According to SevenNet-l3i5 (machine-learned potential), lautite (CuAsS) in Pnma, #62 has an E_f of -0.18 eV atom⁻¹. Experimentally, CuAsS (Pnma) has a formation enthalpy of -64.11 kJ/mol (298 K, EMF with Cu+ solid electrolyte).
According to GGA-PBE, NaLaHf2O6 in Fm-3m has an E_f of -3.19 eV atom⁻¹.
According to SevenNet-0 (machine-learned potential), GaAlO₃ in R32, #155 (12% unlike-species pairs, R32 ordering) has an E_f of -2.44 eV atom⁻¹.
According to PET-OMat-S (machine-learned potential), CdZn₂SSe₂ in P3m1, #156 has an E_f of -0.69 eV atom⁻¹.
According to MACE-MPA-0+D3(BJ) (machine-learned potential), ordered Mg₀.₃₇₅Cd₀.₃₇₅Zn₀.₂₅S in C2/m, #12 has an E_f of -0.97 eV atom⁻¹.
At the LAK level, ordered Sn₀.₅Ge₀.₂₅Si₀.₂₅ in C2/m, #12 shows an E_f of 0.15 eV atom⁻¹.
According to GGA-PBEsol, ordered Si₀.₅Ge₀.₅ in I-4m2, #119 has an E_f of 0.22 eV atom⁻¹.
At the GGA-PBE level, ordered K₀.₅Li₀.₅TaO₃ in R32, #155 shows an E_f of -2.77 eV atom⁻¹.
At the DFT-LDA level, ZrTa₅CN₅ in P3m1, #156 (remark: doubtful: it includes the strain energy of another functional's geometry) shows an E_f of -1.40 eV atom⁻¹.
According to r2SCAN+rVV10, ZrTaWSi₆ in P2, #3 (remark: doubtful: it includes the strain energy of another functional's geometry) has an E_f of -0.41 eV atom⁻¹.
At the PET-OMAD-S (machine-learned potential) level, ordered Sc₀.₅In₀.₅N in Cm, #8 shows an E_f of -0.90 eV atom⁻¹.
At the GGA-PBEsol level, LiScTaS₄ in P2/m, #10 shows an E_f of -1.43 eV atom⁻¹.
At the r2SCAN meta-GGA level, BiTaO4 in Cmmm shows an E_f of -2.23 eV atom⁻¹.
According to GGA-PBEsol, Ti7NbN8 in C2/m has an E_f of -1.87 eV atom⁻¹.
According to GGA-PBEsol, Mo₂Rh₃ in P-3m1, #164 has an E_f of 0.10 eV atom⁻¹.
At the WC level, GaIn4P4As in R3m shows an E_f of -0.21 eV atom⁻¹.
According to SevenNet-l3i5 (machine-learned potential), ZrTi4V2N7 in R3m has an E_f of -1.53 eV atom⁻¹.
At the GGA-PBEsol level, GaAlNAs in Pmm2, #25 shows an E_f of -0.36 eV atom⁻¹.
According to DFT-LDA, TiMoN₂ in P6₃/mmc, #194 has an E_f of -1.44 eV atom⁻¹.
According to GGA-PBE, Cd₂MnO₄ in Fmmm, #69 (remark: doubtful: it includes the strain energy of another functional's geometry) has an E_f of -1.19 eV atom⁻¹.
At the DFT-LDA level, InGa3Te4 in P3m1 shows an E_f of -0.29 eV atom⁻¹.
According to WC, ZrW₂TaSi₈ in C222, #21 (remark: doubtful: it includes the strain energy of another functional's geometry) has an E_f of -0.41 eV atom⁻¹.
According to GGA-PBE, Ga₃As₂Sb in I-4m2, #119 has an E_f of -0.26 eV atom⁻¹.
At the DFT-LDA level, InSnTe₂ in P4/mmm, #123 (remark: doubtful: it includes the strain energy of another functional's geometry) shows an E_f of -0.26 eV atom⁻¹.